Calculated properties

Formula; Space group; Case; Functional; Remark; Result; expt.
orthorhombic In4Al2P3As3; Pmm2, no. 25; -3% equibiaxial strain in (001), other strain components zero; PET-OMat-S (machine-learned potential); -; "energy relative to the unstrained cell 20.99 meV/atom; mean in-plane stress, positive in tension -4.638 GPa"; -
InAl2N3; Cc; -1.5% biaxial strain in the (001) plane; HSE06@PBE; -; theoretical smallest direct gap 3.410 eV; -
orthorhombic Na3Cu3P2; Pmmm, no. 47; -; MACE-MPA-0 (machine-learned potential); -; formation energy 0.13 eV per atom; -
orthorhombic Sr2BiNbO6; Pmm2, no. 25; -; SevenNet-0 (machine-learned potential); -; formation energy -2.38 eV per atom; -
orthorhombic TlInSeTe; Ima2, no. 46; -; GW (G0W0@PBE); -; theoretical smallest direct gap 0.930 eV; -
orthorhombic lithium orthovanadate; Pmn2_1, no. 31; -; DFT-PBEsol; without LO-TO splitting; highest zone-center phonon 844 cm⁻¹; highest zone-centre phonon 884 cm⁻¹ (powder, infrared absorption)
tetragonal ordered Hf0.25Zr0.75O2; I-42m, no. 121; -; HSE06@PBE; -; theoretical band gap 6.19 eV; -
LiAg3; P63/mmc; +2% biaxial strain in the (0001) plane; DFT-PBEsol; -; "density of states at the Fermi level 0.311 states/eV per atom; energy relative to the unstrained cell 4.713 meV/atom; mean in-plane stress, positive in tension 2.406 GPa"; -
trigonal NbMoS2Se2; P3m1, no. 156; -0.8% (0001) biaxial strain; DFT-PBEsol; -; theoretical band gap 0.00 eV; -
W; Im-3m; -; DFT-PBE; -; volume 16.1 Å³ per atom; volume 15.85 Å³/atom (diffraction)
orthorhombic GeTiO4; Cmmm, no. 65; -; DFT-PBE; -; lowest optical phonon at the zone centre (negative if imaginary) 66.44 cm⁻¹; -
rhombohedral ordered Mg0.125Zn0.875O; R3m, no. 160; -; DFT-PBE; -; volume 12.4 Å³ per atom; -
wurtzite gallium antimonide; -; -; DFT-PBEsol; -; volume 28.5 Å³ per atom; -
trigonal NbW2MoS8; P3m1, no. 156; under an applied pressure of 1 GPa; rev-vdW-DF2; doubtful; density of states within about 0.4 eV of the Fermi level 0.185 states/eV per atom; -
rhombohedral ZrNiSi4; R-3m, no. 166; -; DFT-PBE; -; density of states within about 0.2 eV of the Fermi level 0.293 states/eV per atom; -
rhombohedral antimony; -; -; DFT-PBEsol; -; volume 29.9 Å³ per atom; volume 29.99 Å³/atom (78 K, diffraction)
rhombohedral ordered InP0.6As0.4; R3m, no. 160; -; PET-OMAD-S (machine-learned potential); -; bulk modulus 60 GPa; -
orthorhombic YRe2SiC; Cmcm, no. 63; -; SevenNet-l3i5 (machine-learned potential); -; formation energy -0.49 eV per atom; -
GeSn3O4; P4mm; -; PBE+rVV10L; doubtful: it includes the strain energy of another functional's geometry; formation energy -1.32 eV per atom; -
orthorhombic KScTi2O6; Amm2, no. 38; -; DFT-PBEsol; doubtful; electron effective mass 1.81 electron masses; -
orthorhombic niobia; Pmmn, no. 59; -; DFT-PBE; -; theoretical band gap 2.19 eV; Nb2O5 (phase not stated): band gap 3.4 eV (n-type)
monoclinic Li3CuB4C4; P2/m, no. 10; -; DFT-PBE; -; theoretical band gap 0.26 eV; -
cubic Mg2CdPb; F-43m, no. 216; constrained to the Li2CdPb lattice; revPBE; -; density of states within about 0.2 eV of the Fermi level 0.369 states/eV per atom; -
TaSeS; -; sheet; DFT-PBE; -; "lattice constant a 5.888 Å; mean distance to the nearest neighbour 2.522 Å; height between the outermost atoms 3.486 Å"; -
B4N3P; Cm; +1.5% biaxial strain in the (001) plane, other dimensions held; GFN1-xTB (tight binding); -; theoretical smallest direct gap 3.326 eV; -
orthorhombic ordered CdS0.8Se0.2; Immm, no. 71; -; MACE-MPA-0 (machine-learned potential); -; volume 21.4 Å³ per atom; -
trigonal MgSnPbBr6; P312, no. 149; under an applied pressure of 6 GPa; DFT-PBEsol; -; "lattice constant a 6.775 Å; lattice constant c 6.153 Å; density 5.632 g/cm³; mean distance to the nearest neighbour 2.639 Å; shortest distance from Pb to its first shell of neighbours 2.899 Å; longest distance from Pb to its first shell of neighbours 2.899 Å"; -
monoclinic FeCo2NiB4; Pm, no. 6; -4.5% (100) biaxial strain; MACE-MPA-0 (machine-learned potential); -; volume 7.4 Å³ per atom; -
monoclinic Ti5MoN6; C2/m, no. 12; -; GFN1-xTB (tight binding); -; volume 9.1 Å³ per atom; -
GeSi3O8; Imm2; -; DFT (LDA); doubtful: it includes the strain energy of another functional's geometry; energy relative to the Cmmm order 2.749 meV/atom; -
trigonal Ag2CuSn; P3m1, no. 156; under an applied pressure of 7.5 GPa; DFT-r2SCAN; -; change in volume -7.021 %; -
hexagonal MoCo9; P-6m2, no. 187; -; EAM (force field); -; volume 11.7 Å³ per atom; -